GGA-PBE predicts that ordered Mg0.2Zn0.8O (Cm) (ε_biax = -1.2% in the (100) plane) has an average volume per atom of 12.2 Å^3/atom.
MACE-MPA-0 (machine-learned potential) predicts that Ba2RuVO6 (P4/mmm) (ε_[110] = +2%, uniaxial) has an average volume per atom of 13.3 Å^3/atom.
GGA-PBE gives alpha-molybdenum digermanide a formation energy per atom of -0.18 eV atom⁻¹.
HSE06@PBE predicts that Sb2Se3 (Pnma) (+0.75% uniaxial strain along [010]) has a theoretical bandgap of 1.18 eV. In experiments on unstrained Sb2Se3 (orthorhombic, Pnma), the band gap is 1.2 eV (0 K, approximate).
optB88-vdW gives hafnium disilicide (HfSi2) (Fm-3m) (remark: doubtful: it includes the strain energy of another functional's geometry) a formation energy per atom of 0.27 eV atom⁻¹.
GGA-PBE predicts that Sr2RuNbO6 (P4/mmm) (ε_biax = +0.8% in the (110) plane) has an out-of-plane strain ε⊥ for the (110) orientation of -0.642 %.
PET-OMAD-S+D3(BJ) (machine-learned potential) gives In2Al3BN6 (Cm) an average volume per atom of 10.9 Å^3/atom.
GGA-PBEsol gives KAuS (Cmcm) a harmonic mean of the directional hole effective masses of 0.826 mₑ.
GGA-PBE gives rhodium dioxide (RhO2) (I41/amd) an electronic DOS in a window of about ±0.2 eV centered on the Fermi energy of 0.789 states/eV per atom and an energy relative to the rutile phase of 211.3 meV atom⁻¹.
MACE-MPA-0 (machine-learned potential) gives ScZnAlO4 (R3m) (-1% biaxial strain in the (0001) plane) an average volume per atom of 11.0 Å^3/atom.
GGA-PBE gives Zr5C2N3 (R-3m) (on the lattice of Nb5C2N3) an avg. NN distance rNN of 2.218 Å and a mean distance between the zirconium site and the 6 closest atoms of 2.227 Å.
rVV10 predicts that Pb2LaTaO6 (Pmm2) has a theoretical lowest direct band-gap energy E_dir of 1.900 eV.
r²SCAN gives zinc-blende mercury selenide (ε_biax = +2.4% in the (111) plane) an E(ε) − E(0) of 8.442 meV atom⁻¹ and an average in-plane stress (tensile positive) of 1.905 GPa.
PET-OMAD-S (machine-learned potential) gives Hf2MoRu3Si3 (Amm2) a Voigt–Reuss–Hill shear modulus of 103.8 GPa, a VRH-averaged elastic modulus E of 268.1 GPa, a VRH Poisson's ratio of 0.291, a longitudinal sound velocity vl (polycrystalline) of 5.794 km s⁻¹, a vt (polycrystal) of 3.143 km s⁻¹ and a Debye temperature from elastic constants of 425.7 K.
GGA-PBEsol gives AuAg3In3Ga (Amm2) (-1% biaxial strain in the (010) plane) a theoretical bandgap of 0.00 eV.
GGA-PBE gives LuAlO3 (I4/mcm) (remark: without LO-TO splitting) a top zone-centre optical mode of 795 1/cm.
r²SCAN gives SnSi2O6 (C222) (+4.5% biaxial strain in the (001) plane) a theoretical lowest direct band-gap energy E_dir of 3.897 eV.
r²SCAN predicts that In4Ga3P6As (Cm) ([010]–[100] shear strain: +2.25%) has an avg. NN distance rNN of 2.434 Å, a shortest As–neighbor distance in the first coordination shell of 2.455 Å and a longest As bond length in the first coordination shell of 2.633 Å.
r²SCAN+D3(BJ) predicts that ordered MoS0.5Se1.5 (P3m1) (ε_biax = -1% in the (0001) plane) has an electron effective mass m* of 0.56 mₑ.
GGA-PBEsol gives MnCo3 (Pm-3m) a net spin moment of 0.33 Bohr magnetons per atom. As measured, Co0.75Mn0.25 (alloy, Fm-3m) has a saturation moment per atom of 0.5 μB (magnetisation).
GGA-PBE gives TaVSe5 (Pm) (on the lattice of TaNbSe5) an avg. NN distance rNN of 2.495 Å and a mean distance between the vanadium site and the 6 closest atoms of 2.570 Å.
SevenNet-l3i5 (machine-learned potential) gives RuCo5 (Amm2) an average volume per atom of 11.5 Å^3/atom.
HSE06@PBE gives ordered In0.5Ga0.5S (P-3m1) (ε_biax = -1.5% in the (0001) plane) a theoretical bandgap of 2.13 eV.
DFT-LDA predicts that In7AlP6As2 (Pm) has a mean distance between the aluminum site and the 4 closest atoms of 2.419 Å.
r²SCAN predicts that CdHgSeTe (P3m1) (ε_[0001] = -1.5%, uniaxial) has an average volume per atom of 32.1 Å^3/atom.
PET-MAD-S 1.6 (machine-learned potential) predicts that Ba2ZrTiO6 (P4mm) (ε_[100] = -1%, uniaxial) has an E(ε) − E(0) of 1.059 meV atom⁻¹ and an axial stress under uniaxial loading (tensile positive) of -2.471 GPa.
rev-vdW-DF2 predicts that PbGeSSe (Pm) has a harmonic mean of the directional hole effective masses of 0.309 mₑ.
PET-MAD-S 1.6+D3(BJ) (machine-learned potential) predicts that a 2D form of Hf2ZrS3Se3 (uniaxially strained by +2% along a shortest lattice vector) has an E(ε) − E(0) of 3.412 meV atom⁻¹ and an in-plane uniaxial stress (+ tensile, − compressive) of 1.351 N/m.
rev-vdW-DF2 gives HfPdSe4 (P2/m) (remark: doubtful) an electronic DOS in a window of about ±0.2 eV centered on the Fermi energy of 0.216 states/eV per atom.
DFT-LDA predicts that rock-salt magnesium telluride (rock-salt (B1) input geometry) has a bulk modulus B of 53 GPa.
GGA-PBE predicts that orthorhombic tridymite (SiO2) (C2221) (+0.8% uniaxial strain along [100]) has a unit-cell parameter a of 5.083 Å, a lattice parameter b of 8.900 Å, a lattice parameter c of 8.410 Å, a mass density of 2.098 g cm⁻³, an avg. NN distance rNN of 1.620 Å and a shortest O–neighbor distance in the first coordination shell of 1.616 Å. In experiments on SiO2 (C2221), a = 5.034, b = 8.755, c = 8.212 Å (diffraction, on the paper's own axes). In experiments on unstrained SiO2 (α-tridymite, C2221), the density is 2.26 g/cm³.
WC predicts that K2MgHfO4 (C2/m) (ε_[001] = +2%, uniaxial) has a theoretical lowest direct band-gap energy E_dir of 3.873 eV.